Computed values

Q: What does HSE06 give for Nb substituting for W in WMoS2Se2 (Pmn21) (1 in 4)?
A: The calculated largest energy gap near the Fermi level is 0.735 eV and the calculated electronic gap between occupied and empty levels is 0.000 eV.
As measured, WMoS2Se2 (alloy, P63/mmc) has an optical gap of 1.74 eV (nanostructure, UV-Vis absorbance).

Q: What does r2SCAN+rVV10 give for the point defect Sb_{Hg} (site 1 of 2) in Hg2ZnTe3 (No. 156) (1 in every 8 substituted)?
A: The calculated largest energy gap near the Fermi level is 0.286 eV and the calculated electronic gap between occupied and empty levels is 0.000 eV.

Q: What does HSEsol give for a two-dimensional (2D) nanosheet of VCdI4?
A: The calculated largest energy gap near the Fermi level is 2.305 eV, the calculated electronic gap between occupied and empty levels is 2.305 eV and the largest on-site spin moment is 2.823 Bohr magnetons.

Q: What does HSE12s give for SrCaSn (P31m)?
A: The calculated largest energy gap near the Fermi level is 0.263 eV and the calculated electronic gap between occupied and empty levels is 0.263 eV.

Q: What does HSE06 give for Mg3Ga2GeO8 (Cm)?
A: The calculated largest energy gap near the Fermi level is 4.024 eV and the calculated electronic gap between occupied and empty levels is 4.024 eV.

Task: estimate the HSE06 result for GeBi2Te4 (No. 166).
Answer: calculated largest energy gap near the Fermi level 1.047 eV and calculated electronic gap between occupied and empty levels 1.047 eV
Experiment gives GeBi2Te4 (R-3m) a band gap of 0.23 eV.

Q: What does B3LYP give for AgBiSBr2 (No. 63)?
A: The calculated largest energy gap near the Fermi level is 1.946 eV and the calculated electronic gap between occupied and empty levels is 1.946 eV.

Task: estimate the HSE06 result for PtSe (No. 84).
Answer: calculated largest energy gap near the Fermi level 0.929 eV and calculated electronic gap between occupied and empty levels 0.929 eV

Task: estimate the DD-RSH-CAM result for a neutral Ar interstitial in Ba2CuSi2O7 (C2/c) (24-atom cell) (remark: doubtful).
Answer: calculated largest energy gap near the Fermi level 7.053 eV

Task: estimate the TASK result for the neutral point defect Ag_{i} in ZnN6 (No. 1) (28-atom supercell).
Answer: calculated largest energy gap near the Fermi level 1.851 eV and calculated electronic gap between occupied and empty levels 0.923 eV

Task: estimate the HSE06 result for Ga4Al2P3Sb3 (Pm).
Answer: calculated largest energy gap near the Fermi level 0.450 eV and calculated electronic gap between occupied and empty levels 0.450 eV

Q: What does HSE06+D3(BJ) give for InGa3Se2S2 (P-3m1)?
A: The calculated largest energy gap near the Fermi level is 1.893 eV and the calculated electronic gap between occupied and empty levels is 1.893 eV.

Task: estimate the HSE06+D3(BJ) result for InGaSe3 (No. 12).
Answer: calculated largest energy gap near the Fermi level 1.411 eV and calculated electronic gap between occupied and empty levels 1.411 eV

Q: What does HSE06 give for As substituting for Mg in MgSiO3 post-perovskite (Cmcm) (1 in 6)?
A: The calculated largest energy gap near the Fermi level is 3.397 eV, the calculated electronic gap between occupied and empty levels is 2.138 eV, the net magnetic moment of the simulation cell (spin only) is 1 Bohr magnetons and the largest on-site spin moment is 0.267 Bohr magnetons.
Experimentally, undoped MgSiO3 (enstatite, Pbca) has a band gap of 8.8 eV (300 K, normal-incidence specular reflectance).

Q: What does r2SCAN0 give for the neutral point defect V_{Te} (site 3 of 4) in Sn3Ge3Se2Te4 (No. 1) (24-atom supercell) (remark: doubtful: the k-mesh, or the interpolation on it, may be too coarse)?
A: The calculated largest energy gap near the Fermi level is 0.975 eV and the calculated electronic gap between occupied and empty levels is 0.975 eV.

Task: estimate the HSE06 result for the point defect Br_{S} in a sheet of Mo2SSe2Te (25% Br-doped).
Answer: calculated largest energy gap near the Fermi level 0.809 eV, calculated electronic gap between occupied and empty levels 0.594 eV, net magnetic moment of the simulation cell (spin only) 1 Bohr magnetons and largest on-site spin moment 0.697 Bohr magnetons

Q: What does HSE06 give for B substituting for Zn (site 2 of 3) in 6H-ZnS (P63mc) (1 in 18) (remark: doubtful: the k-mesh, or the interpolation on it, may be too coarse)?
A: The calculated largest energy gap near the Fermi level is 2.855 eV and the calculated electronic gap between occupied and empty levels is 0.000 eV.
Experiment gives undoped ZnS (6H, P63mc) a band gap of 3.84 eV.

Q: What does evGW0@r2SCAN give for the point defect S_{O} (site 1 of 9) in breyite (CaSiO3) (1 in every 36 substituted)?
A: The calculated largest energy gap near the Fermi level is 7.040 eV and the calculated electronic gap between occupied and empty levels is 7.040 eV.

Task: estimate the DD-r2SCANH result for the neutral point defect Mg_{Cd} (site 1 of 3) in MgCd5Te6 (No. 115) (24-atom supercell).
Answer: calculated largest energy gap near the Fermi level 2.224 eV and calculated electronic gap between occupied and empty levels 2.224 eV

Q: What does LDA give for YSc3In2N6 (P-3m1)?
A: The calculated largest energy gap near the Fermi level is 0.793 eV and the calculated electronic gap between occupied and empty levels is 0.793 eV.

Task: estimate the HSE06 result for a neutral Sb interstitial in InGa5Sb6 (R3) (24-atom cell).
Answer: calculated largest energy gap near the Fermi level 0.231 eV and calculated electronic gap between occupied and empty levels 0.000 eV

Task: estimate the r2SCAN+rVV10 result for BaTl2Cr2O8 (No. 166).
Answer: calculated largest energy gap near the Fermi level 2.726 eV and calculated electronic gap between occupied and empty levels 2.726 eV

Task: estimate the DSH result for hexagonal Mg3BN3.
Answer: calculated largest energy gap near the Fermi level 3.567 eV and calculated electronic gap between occupied and empty levels 3.567 eV

Task: estimate the MS-B86bl result for MnIn2GeO6 (No. 146).
Answer: calculated largest energy gap near the Fermi level 0.749 eV and calculated electronic gap between occupied and empty levels 0.000 eV